Computed values

r2SCAN predicts that MgCr2Se4 (space group Fd-3m) has a site moments (Cr) of 2.95 μB and a site moments (Se) of -0.10 μB.
r2SCAN predicts that orthorhombic FeNi₅Ir₂ (space group Pbam, No. 55) has a site moments (Fe) of 3.16 μB and a site moments (Ir) of 0.62 μB.
r2SCAN+U gives VHP2O7 (space group P21) a site moments (V) of 1.51 μB.
r2SCAN+rVV10 predicts that CeAs (space group Fm-3m) has a site moments (Ce) of 0.91 μB. When it is measured, the ordered moment is 0.8 μB (for Ce).
r2SCAN gives tetragonal Hf₂Mn₂Ga (space group P4/mbm, No. 127) a site moments (Hf) of -0.25 μB and a site moments (Mn) of 3.05 μB.
r2SCAN predicts that rhombohedral Li₄AmAs₂ (space group R-3m, No. 166) has a site moments (Am) of 6.59 μB and a site moments (As) of -0.06 μB.
r2SCAN+U gives paramontroseite VO₂ a site moments (V) of 0.80 μB.
r2SCAN predicts that Rb2K3PuO6 (space group C2/m) has a site moments (Pu) of 1.20 μB.
r2SCAN+rVV10 gives monoclinic Tl₃Ce₂NpSe₆ (space group C2/m, No. 12) a site moments (Ce) of 1.03 μB and a site moments (Np) of 3.69 μB.
r2SCAN predicts that tetragonal Sr₃LaMg₄ (space group P4/mmm, No. 123) has a site moments (La) of 0.17 μB.
r2SCAN predicts that cubic FeRhPtCu (space group F-43m, No. 216) has a site moments (Fe) of 3.40 μB, a site moments (Rh) of 0.80 μB and a site moments (Pt) of 0.41 μB.
r2SCAN+U predicts that rhombohedral Ba₂Cu₃RhF₁₂ (space group R-3m, No. 166) has a site moments (Cu) of 0.53 μB.
r2SCAN predicts that tetragonal Sc₄ZrCo₅ (space group P4/mmm, No. 123) has a site moments (Zr) of -0.32 μB.
r2SCAN+rVV10 predicts that triclinic C₆H₁₆CoN₁₀O₈ (space group P-1, No. 2) has a site moments (Co) of 2.60 μB.
r2SCAN predicts that NiPt (space group R-3m) has a site moments (Ni) of 1.02 μB and a site moments (Pt) of 0.22 μB. As measured, Ni0.5Pt0.5 (alloy, Fm-3m) has an ordered moment of 0.28 μB (for Ni, magnetic diffuse neutron scattering) and an ordered moment of 0.17 μB (for Pt, magnetic diffuse neutron scattering).
r2SCAN+U gives rhombohedral SrCo(SO₄)₂ (space group R-3, No. 148) a site moments (Co) of 2.66 μB.
r2SCAN predicts that trigonal NiMnSe₂ (space group P-3m1, No. 164) has a site moments (Ni) of -1.22 μB, a site moments (Mn) of 4.23 μB and a site moments (Se) of -0.08 μB.
r2SCAN gives tetragonal MgMnCu₄In₂ (space group P4/mmm, No. 123) a site moments (Mn) of 3.99 μB.
r2SCAN gives Rb2CdNpO6 (space group Fm-3m) a site moments (Cd) of 0.03 μB, a site moments (Np) of 0.05 μB and a site moments (O) of 0.14 μB.
r2SCAN gives rhombohedral Y₃MgFe₈ (space group R3m, No. 160) a site moments (Mg) of -0.20 μB.
r2SCAN predicts that monoclinic CaAg₂AlF₈ (space group P2/m, No. 10) has a site moments (Ag) of 0.33 μB.
r2SCAN+U predicts that orthorhombic Bi₂CuIrO₈ (space group Cmmm, No. 65) has a site moments (Cu) of 0.65 μB and a site moments (Ir) of 0.58 μB.
r2SCAN predicts that orthorhombic Fe₄NiPt (space group Pmmm, No. 47) has a site moments (Ni) of 0.90 μB and a site moments (Pt) of 0.43 μB.
r2SCAN+U+rVV10 predicts that tetragonal TlAgFeBr₄ (space group I-4, No. 82) has a site moments (Fe) of 3.59 μB.